First-principles data

Crystal	Space group	Case	measured	Theory	Remark	Computed energy gap [eV]
Cd8Zn4Se5S3Te4	P1, triclinic	-	-	HSE06@PBE	-	1.51
W2MoS4Se2	-	sheet	-	HSE06@PBE	-	2.12
TaPO5	C2/c, monoclinic	-	-	PBEsol0	-	5.89
tetragonal SrSnO3	-	-	SrSnO3 (perovskite, Pnma): optical gap = 4.06 eV	DFT (PBE)	-	1.53
PbO	-	2D sheet	-	hybrid DFT (HSE06)	-	3.51
Al5P2As2Sb	Imm2, orthorhombic	(010)-oriented surface, 6.0 Å thick film	-	DFT (r2SCAN)	doubtful: the gap is so narrow that the bands may be crossed or inverted	0.02
zinc-blende GaN	F-43m	(110) surface, 8.0 Å film	bulk GaN (F-43m): band gap = 3.28 eV	DFT (PBE)	-	1.40
Mg2Hg2SeTe3	Pmm2, orthorhombic	-	-	HSE06+D3(BJ)	-	1.15
diamond cubic Si	Fd-3m, cubic	(110)-oriented surface, film thickness: 5.8 Å, termination: H	bulk Si (adamantine, Fd-3m): band gap = 1.12 eV (300 K)	rev-vdW-DF2	-	1.63
Sr3P4	Fdd2, orthorhombic	-	-	DFT (r2SCAN)	-	1.10
SnSiO4	Pmn21, orthorhombic	(100)-oriented surface, 5.9 Å thick film	-	HSE06@PBE	-	3.11
SnPbZrTiO6	R3m	-	-	r²SCAN0	-	4.14
TaSiC2	R3m, rhombohedral	(11-20)-oriented surface, 6.4 Å thick film	-	DFT (PBEsol)	-	0.15
Ge3CSi6	Cm, monoclinic	-	-	DFT (PBEsol)	-	0.00
ScV4N5	P4/mmm, tetragonal	(101)-oriented surface, 11.3 Å thick film	-	DFT (PBE)	-	0.00
covellite CuS	-	(0001)-oriented surface, 5.4 Å thick film	-	DFT (PBEsol)	-	0.00
HfNbTiGeO8	P222	-	-	DFT (r2SCAN)	-	0.00
Sc2OSSe	P63mc, hexagonal	(11-20)-oriented surface, 7.1 Å thick film	-	DFT-LDA	-	1.62
BaTlSiH	P3m1, trigonal	(11-20)-oriented surface, 9.0 Å thick film	-	HSE06@PBE	-	0.85
WMoSe3S	P3m1	-	-	r²SCAN+D3(BJ)	-	0.78
KI	Pm-3m	-	KI (rock salt, Fm-3m): band gap = 6.34 eV (mostly low-temperature values)	PBE0@PBE	-	4.88
AlGaF6	P4/mmm, tetragonal	-	-	HSE06@PBE	-	7.62
2H ε-GaSe	-	2D sheet, number of layers: 2	GaSe (single tetralayer (Se-Ga-Ga-Se), P-6m2): optical gap = 3.3 eV (monolayer, cathodoluminescence)	PBE+D3	-	1.45
Cd2HgSeTe2	P3m1, trigonal	(11-20)-oriented surface, 6.7 Å thick film	-	DFT-LDA	-	1.12